DFT results

[PBEsol] Hg2Zn5Se7 [Imm2, orthorhombic], mercury-site antimony, 1 out of 4: calculated largest eigenvalue gap in the neighborhood of the Fermi level = 0.585 eV, calculated ε(lowest unoccupied) − ε(highest occupied) = 0.000 eV
[DD-r2SCANH] Ta2Ru3Si2 [R3m], neutral Si-on-Ru antisite (site 1 of 3), 28-atom cell: calculated largest eigenvalue gap in the neighborhood of the Fermi level = 0.521 eV, calculated ε(lowest unoccupied) − ε(highest occupied) = 0.000 eV
[DD-RSH-CAM] ordered Rb0.5Li0.5Cl [P4/nmm, tetragonal], neutral chlorine self-interstitial, 32 atoms/cell (remark: doubtful): calculated largest eigenvalue gap in the neighborhood of the Fermi level = 4.495 eV
[LDA+SOC] ordered MgGa1.5Al0.5O4 [C2/m, monoclinic], neutral gallium-site vacancy (6-fold site), 28 atoms/cell: calculated largest eigenvalue gap in the neighborhood of the Fermi level = 2.890 eV, calculated ε(lowest unoccupied) − ε(highest occupied) = 0.000 eV
[PBEsol] Ag2O3 [Fdd2, orthorhombic], silver-site germanium, 1 out of 12: calculated largest eigenvalue gap in the neighborhood of the Fermi level = 0.376 eV, calculated ε(lowest unoccupied) − ε(highest occupied) = 0.000 eV
[rMS-RPBEl] BaMoO4 [C2/c, monoclinic]: calculated largest eigenvalue gap in the neighborhood of the Fermi level = 4.301 eV, calculated ε(lowest unoccupied) − ε(highest occupied) = 4.301 eV [observed: BaMoO4 (scheelite, I41/a): optical gap = 4.47 eV (powder, ball-milled 30 min at 850 rpm, crystallite size 27 nm, UV-Vis absorption)]
[HSE06] Ag3PO4 [P-1]: calculated largest eigenvalue gap in the neighborhood of the Fermi level = 1.770 eV, calculated ε(lowest unoccupied) − ε(highest occupied) = 1.770 eV
[HSE06] Ag2ZnSiO4 [Pc]: calculated largest eigenvalue gap in the neighborhood of the Fermi level = 2.249 eV, calculated ε(lowest unoccupied) − ε(highest occupied) = 2.249 eV
[r2SCAN+D4] GaAl2As3 [Cmc21, orthorhombic], neutral arsenic-site vacancy (next to 3 Al and 1 Ga), 72 atoms/cell: calculated largest eigenvalue gap in the neighborhood of the Fermi level = 0.776 eV, calculated ε(lowest unoccupied) − ε(highest occupied) = 0.000 eV
[HSE06] trirutile-type NiTa2O6, tantalum-site magnesium, 1 out of 8: calculated largest eigenvalue gap in the neighborhood of the Fermi level = 1.537 eV, calculated ε(lowest unoccupied) − ε(highest occupied) = 1.537 eV, net μ_spin per cell = 5 μ_B, largest local magnetic moment (spin contribution) = 1.746 μ_B
[HSE06] zinc-blende Si0.5Ge0.5 [F-43m, cubic]: calculated largest eigenvalue gap in the neighborhood of the Fermi level = 1.268 eV, calculated ε(lowest unoccupied) − ε(highest occupied) = 1.268 eV [observed: Si0.5Ge0.5 (alloy, amorphous): optical gap = 1.43 eV (film, hydrogenated a-Si,Ge:H, about 50 at.% Ge, magnetron sputtered, Tauc plot)]
[N12-SX] wolframite-type MgMoO4: calculated largest eigenvalue gap in the neighborhood of the Fermi level = 4.125 eV, calculated ε(lowest unoccupied) − ε(highest occupied) = 4.125 eV [observed: MgMoO4 (C2/m): optical gap = 4.97 eV (the energy at which the edge's Urbach tails converge, from 100 to 500 K, by optical absorption, on a single crystal)]
[SCAN] InNbO4 [Pnc2, orthorhombic], neutral niobium self-interstitial, 24 atoms/cell: calculated largest eigenvalue gap in the neighborhood of the Fermi level = 1.753 eV, calculated ε(lowest unoccupied) − ε(highest occupied) = 0.284 eV
[LDA] Mg3V2O8 [R-3m, rhombohedral], oxygen-site phosphorus (3-fold site), 1 out of 32 (remark: doubtful): calculated largest eigenvalue gap in the neighborhood of the Fermi level = 1.161 eV [observed: undoped Mg3V2O8 (Cmce): optical gap = 3.85 eV (fundamental absorption boundary, optical absorption)]
[HSE06] MgCd2Se3 [Imm2], neutral Cd vacancy, 30-atom cell: calculated largest eigenvalue gap in the neighborhood of the Fermi level = 1.691 eV, largest local magnetic moment (spin contribution) = 0.368 μ_B
[HSE06] CsK23Ga24H24 [Cm, monoclinic] (remark: doubtful: the run may have ended in a false, metastable or unconverged electronic or spin state): calculated largest eigenvalue gap in the neighborhood of the Fermi level = 0.276 eV, calculated ε(lowest unoccupied) − ε(highest occupied) = 0.276 eV